First-principles data

compound  symmetry  system  method  result  measured
AgLiSe  F-43m  -  HSE  calculated electronic band gap 1.20 eV  -
AuPdCa  Pnma  -  r2SCAN, from the optical spectrum  free-carrier plasma frequency ω$_{p}$ 4.79 eV  -
cubic double perovskite TaScBa$_{2}$O$_{6}$  -  -  r2SCAN with spin-orbit coupling  r2SCAN VBM valley splitting 0.000 meV  -
AgBiF4  R-3m  -  HSE  calculated smallest valence-to-conduction band separation at the same k-point 4.37 eV  -
2H-NbLiSe$_{2}$  P6$_{3}$/mmc  -  r2SCAN+D4  magnetization M 0.00 μ_B/atom  -
Sn$_{3}$Ba  P6$_{3}$/mmc  -  r²SCAN  V/N 32.3 Å³ per atom  volume = 30.93 Å³/atom (120 K, diffraction)
TiAlSi  Cmcm  -  r²SCAN  density ρ 3.84 g/cc; E$_{hull}$ (compound itself excluded from the hull) 55 meV/atom; E$_{coh}$ 4.81 eV per atom; D(E$_{F}$) 0.37 per eV per atom  -
Zn$_{2}$I$_{3}$Cl  C2  -  HSE  calculated smallest valence-to-conduction band separation at the same k-point 4.15 eV  -
VLiRb$_{2}$O$_{4}$  Cmc2$_{1}$  -  HSE  calculated electronic band gap 5.63 eV  optical gap = 3.8 eV (at an unstated temperature, by diffuse reflectance, on a polycrystalline sample)
cubic calcium hexafluorozirconate  Fm-3m  -  r²SCAN  V/N 19.4 Å³ per atom  -
ZrSc$_{2}$O$_{5}$  P-1  -  r²SCAN  density ρ 4.59 g/cc; E$_{hull}$ (compound itself excluded from the hull) 44 meV/atom; E$_{coh}$ 7.26 eV per atom  -
AgTlTe  Pnma  -  r2SCAN+rVV10  total (electronic + ionic) dielectric constant 38.1  -
OsMg$_{2}$H$_{6}$  P-3m1  -  HSE  calculated electronic band gap 4.12 eV  -
SnZr$_{3}$  Pm-3m  -  r²SCAN  V/N 22.3 Å³ per atom  SnZr3 (Pm-3n): volume = 22.31 Å³/atom (diffraction)
SrIr2Ge2  I4/mmm  -  GGA-PBEsol  phonon-limited resistivity along the most conductive direction at 300 K 11.55 micro-ohm cm; maximum-to-minimum directional resistivity ratio 2.19; phonon-limited electrical resistivity at 77 K from the Ziman formula 3.24 micro-ohm cm; phonon-limited TCR at 300 K 0.35 % per K; Drude scattering time τ at 300 K 17.1 fs; plasma frequency (PBEsol) 3.98 eV  -
LaCd2SbO6  R3  -  a calculation of effective masses (r2SCAN on HSE06's structure, without spin-orbit coupling)  hole effective mass in the lightest direction 2.67 m₀; hole effective mass in the heaviest direction 6.80 m₀; vertical energy spacing from the valence band edge to the next band below 0.22 eV; minimum interband spacing to the next-higher band over near-edge electron states 2.66 eV; minimum VB1–VB2 splitting over states near the VBM 0.00 eV  -
NbTe$_{3}$  P2$_{1}$/m  -  r2SCAN+rVV10  spectral bandwidth of optical hyperbolicity 0.26 eV; chroma √(a*² + b*²) 6; CIELAB L* 70; a* 2; color coordinate b* -6; smallest principal value of ħω_p 1.06 eV  -
silver tantalate  R-3c  -  r2SCAN+rVV10  density ρ 9.32 g/cc; E$_{hull}$ (compound itself excluded from the hull) -7 meV/atom; E$_{coh}$ 6.28 eV per atom  AgTaO3 (perovskite type): density = 9.244 g/cm³ (X-ray cell volume)
SrAg4As2  R-3m  compare: mixture  PBEsol against the same mixture  E(compound) − E(competing-phase mixture) in PBEsol 20 meV/atom  -
Pd$_{3}$K$_{2}$Cs$_{4}$C$_{6}$  P31m  -  r²SCAN  magnetization M 0.00 μ_B/atom  -
chromium hexafluoride  R-3  -  r2SCAN+rVV10  V/N 12.0 Å³ per atom  -
ThP2S6  P42/m  -  HSE  calculated electronic band gap 3.50 eV  -
CrB-type tantalum monoboride  -  -  phonons alone in r2SCAN, at 300 K  r2SCAN electron mean free path at 300 K 17.7 nm  -
NaAgO2  Pnma  -  r²SCAN  magnetization M 0.00 μ_B/atom  -